Simulation summary

TaO2I (space group Imm2); r2SCAN+rVV10; net spin moment 0.0 Bohr magnetons per atom
orthorhombic strontium platinum rhodium oxide (SrPtRh$_{2}$O$_{6}$) (space group Cmcm, no. 63); r2SCAN; calculated VBM–CBM gap 1.7 eV
orthorhombic strontium iridium hydride (SrIrH$_{7}$) (space group P2$_{1}$2$_{1}$2$_{1}$, no. 19); HSE06; calculated lowest direct bandgap 4.19 eV
Cs4Br9Cl3 (space group R3m); r2SCAN+rVV10; mean atomic volume 34 Å³ per atom
MgZnSi2O6 (space group C2/c); r2SCAN; E$_{form}$ -2.8 eV atom⁻¹
tetragonal Rb$_{2}$SbCl$_{5}$ (space group I4mm, no. 107); r2SCAN+rVV10; hydrostatic piezoelectric charge coefficient 2.0 pC/N; algebraically smallest principal piezoelectric strain constant under a polar-axis field -0.3 pC/N; maximum shear piezoelectric coefficient 6.1 pC/N; maximum thickness-shear electromechanical coupling coefficient k² 0.6 %
monoclinic YLiCSe (space group C2/m, no. 12); rev-vdW-DF2; E$_{form}$ -1.1 eV atom⁻¹
SnSeS (space group P-3m1); HSE06; calculated VBM–CBM gap 1.2 eV [expt.: SnSeS (alloy, P-3m1): band gap = 1.59 eV (nanostructure, diffuse reflectance)]